First-principles data

Calculations on orthorhombic Al5Pt3Ti [No. 44] with WC yield a density of electronic states g(E) within roughly 0.2 eV on either side of the Fermi level of 0.590 states/eV per atom. With BEEF-vdW, we obtain for hcp Sc a density of electronic states g(E) within roughly 0.2 eV on either side of the Fermi level of 2.011 states/eV per atom, a mean Fermi velocity ⟨vF⟩ of 2.255 10⁵ m/s, a modulus of rigidity (Hill average) of 32.31 GPa, a Young's modulus (Voigt–Reuss–Hill average) of 80.87 GPa, a ν (Hill average) of 0.251 and a polycrystalline P-wave velocity of 5.641 km/s. In the lab, Sc (P63/mmc) shows a shear modulus of 29.4 GPa (α, hcp, 300 K), a Young's modulus of 75.5 GPa (hcp), a Poisson's ratio of 0.279 (polycrystal, 295 K) and a longitudinal speed of sound of 5.57 km/s. Calculations on tetragonal GaNi4Pt4 [No. 139] with HSE06 yield a density of electronic states g(E) within roughly 0.2 eV on either side of the Fermi level of 0.378 states/eV per atom, a spin polarization P close to the Fermi level of -44.75 % and a maximum site-projected spin moment of 1.003 μ_B. With r2SCAN+rVV10, we obtain for ZrTiV3Ir [R3m] a density of electronic states g(E) within roughly 0.2 eV on either side of the Fermi level of 0.492 states/eV per atom. Calculations on orthorhombic PbSiCSn [No. 25] with r²SCAN (remark: doubtful) yield a density of electronic states g(E) within roughly 0.2 eV on either side of the Fermi level of 0.316 states/eV per atom. Calculations on rhombohedral PbP [No. 166] with vdW-DF-C09 yield a density of electronic states g(E) within roughly 0.2 eV on either side of the Fermi level of 0.372 states/eV per atom and a mean Fermi velocity ⟨vF⟩ of 6.024 10⁵ m/s. Calculations on SrNiPb2 [Cmcm] (at 3 GPa) with vdW-DF-cx yield a density of electronic states g(E) within roughly 0.2 eV on either side of the Fermi level of 0.575 states/eV per atom. With HSE06, we obtain for rhombohedral Ga2In2AsSb3 [No. 166] (remark: doubtful) a density of electronic states g(E) within roughly 0.2 eV on either side of the Fermi level of 0.430 states/eV per atom. Calculations on monoclinic SnSTe [No. 11] with HSE03+SOC yield a density of electronic states g(E) within roughly 0.2 eV on either side of the Fermi level of 0.114 states/eV per atom. Calculations on orthorhombic RuP [No. 71] with LDA yield a density of electronic states g(E) within roughly 0.2 eV on either side of the Fermi level of 0.441 states/eV per atom and a mean Fermi velocity ⟨vF⟩ of 5.191 10⁵ m/s. With OFR2, we obtain for cubic Cu4IrTi [No. 216] (-1.2% isotropic strain within the (001) plane) a density of electronic states g(E) within roughly 0.2 eV on either side of the Fermi level of 0.777 states/eV per atom. With r²SCAN, we obtain for hexagonal Sn2Zr [No. 181] a density of electronic states g(E) within roughly 0.2 eV on either side of the Fermi level of 0.416 states/eV per atom.